[MACE-MPA-0 (machine-learned potential)] Lu2Sc2Si3 in P-6m2, no. 187, at 4 gigapascals: mean atomic volume = 24.0 Å3/atom
[r2SCAN] Cu3Au-type Pt3Sn: mean atomic volume = 16.3 Å3/atom [observed: volume 16.00 Å³/atom (diffraction)]
[PET-OMAD-S (machine-learned potential)] TiAl3-type TaPd3: mean atomic volume = 14.9 Å3/atom [observed: volume 15.01 Å³/atom (diffraction)]
[PBE] InGa2PAs2 in P3m1: mean atomic volume = 24.6 Å3/atom
[PET-OMat-S (machine-learned potential)] CoAl2O4 in Fd-3m, no. 227: mean atomic volume = 9.8 Å3/atom
[PET-OMat-S+D3(BJ) (machine-learned potential)] Al3P2As in Pmn2_1, no. 31: mean atomic volume = 21.0 Å3/atom
[PBEsol] InCuO in P4_322, no. 95, at 4.5 gigapascals (remark: doubtful: it relaxed to a cell whose proportions differ from the given one's by over 8%): mean atomic volume = 16.4 Å3/atom
[LDA] zinc-blende SiGe, at 6 gigapascals: mean atomic volume = 19.5 Å3/atom
[PBE] FePd in R-3m: mean atomic volume = 13.9 Å3/atom
[PBE] cubic perovskite CsCaF3, (001) in-plane biaxial strain of +1%: mean atomic volume = 19.5 Å3/atom
[MACE-MPA-0 (machine-learned potential)] Ga4Sb3As in Cm, +1% biaxial strain in the (001) plane: mean atomic volume = 28.6 Å3/atom
[PBEsol] WGe2 in I4/mmm, no. 139: mean atomic volume = 14.9 Å3/atom
[PBE] natisite-type Li2TiSiO5: mean atomic volume = 10.5 Å3/atom
[PBE] KZn4AsO3 in P-6m2, no. 187: mean atomic volume = 17.1 Å3/atom
[AM05] rock-salt AgF: mean atomic volume = 14.8 Å3/atom [observed: volume 14.89 Å³/atom (diffraction)]
[PET-OMat-S (machine-learned potential)] Ag2CO3 in C2/m, no. 12, at 2.5 gigapascals: mean atomic volume = 13.0 Å3/atom [observed: Ag2CO3 (P21/m) at ambient pressure: volume 12.57 Å³/atom (diffraction)]
[PBEsol] BaCaTi2O6 in P4/mmm, no. 123: mean atomic volume = 12.0 Å3/atom
[LAK] Sr2TiSnO6 in P4/mmm, at 2 GPa: mean atomic volume = 12.8 Å3/atom
[PBEsol] In2AlSbAs2 in P3m1, -0.8% biaxial strain in the (0001) plane: mean atomic volume = 28.1 Å3/atom
[PET-OMat-S (machine-learned potential)] Zn2SSe in P-4m2, no. 115, (001) in-plane biaxial strain of +0.75%: mean atomic volume = 22.0 Å3/atom
[Stillinger-Weber (force field)] Cd5ZnS5Se in P3m1: mean atomic volume = 24.4 Å3/atom
[r2SCAN+D3(BJ)] C in Fd-3m, no. 227: mean atomic volume = 5.6 Å3/atom [observed: volume 5.67 Å³/atom (283 K, diffraction)]
[PET-MAD-S 1.6 (machine-learned potential)] calcite-type GaBO3 in R-3c, +1.2% biaxial strain in the (0001) plane: mean atomic volume = 8.7 Å3/atom [observed: unstrained GaBO3 (R-3c): volume 8.53 Å³/atom (100 K, diffraction)]
[PBE+D3(BJ)] Nb2Re2Se7Te in Pm, no. 6, (001) in-plane biaxial strain of +3%: mean atomic volume = 21.6 Å3/atom